DFT results

Compound, Space group, System, Functional, Remark, Result, measured
Li3Au, Fm-3m, +3% uniaxial strain along [001], SCAN, -, density of states within about 0.2 eV of the Fermi energy 0.292 states/eV per atom; average Fermi velocity 7.902 10⁵ m/s; energy relative to the unstrained structure 0.396 meV atom⁻¹; uniaxial normal stress (compression negative) 0.143 GPa, -
zinc-blende boron phosphide, #216, under 10 GPa pressure, PBE+D3, -, reciprocal of the direction-averaged inverse hole effective mass 0.286 m0, -
α-TiPt, -, in the MoPt lattice, LDA, -, density of states within about 0.2 eV of the Fermi energy 1.021 states/eV per atom; average Fermi velocity 3.306 10⁵ m/s, -
cubic strontium fluoride, -, (110) plane strained biaxially by +0.75%, PBEsol, -, volume 16.1 Å³/atom, unstrained SrF2 (Fm-3m): volume 15.54 Å³/atom (diffraction)
MoSb, P-6m2, -, PET-OMAD-S (machine-learned potential), -, polycrystalline shear modulus in the Voigt-Reuss-Hill approximation 73.75 GPa; VRH-averaged elastic modulus E 189.9 GPa; elastic stiffness c11 191.9 GPa; elastic stiffness c12 88.31 GPa; elastic stiffness c13 147.6 GPa; elastic stiffness c33 276.5 GPa, -
Mo2ZrCN2, #156, -, PET-OMat-S (machine-learned potential), -, volume 10.9 Å³/atom, -
RbLiS, #129, -, PBEsol, -, CBM effective mass 0.31 m0, -
hcp cadmium, -, under 1 GPa pressure, PET-OMat-S (machine-learned potential), without LO-TO splitting, highest phonon wavenumber at q = 0 (without LO–TO splitting) 114 cm^-1, -
ordered BaMg2Sb0.5As1.5, #8, -, PBEsol, -, K0 46 GPa, -
HgBe2S3, P3m1, -, PBEsol, -, formation energy per atom -0.66 eV atom⁻¹, -
LiF, Fm-3m, +2% uniaxial strain along [001], PET-MAD-S 1.6 (machine-learned potential), -, energy relative to the unstrained structure 0.979 meV atom⁻¹; uniaxial normal stress (compression negative) 1.856 GPa, -
HfTaTi2N4, #119, -, PBEsol, -, elastic stiffness c33 664.0 GPa; elastic stiffness c44 136.7 GPa; νH 0.252; longitudinal sound velocity vl (polycrystalline) 7.260 km s⁻¹; transverse elastic wave velocity in the polycrystal 4.181 km s⁻¹; Debye temperature from elastic constants 638.0 K, -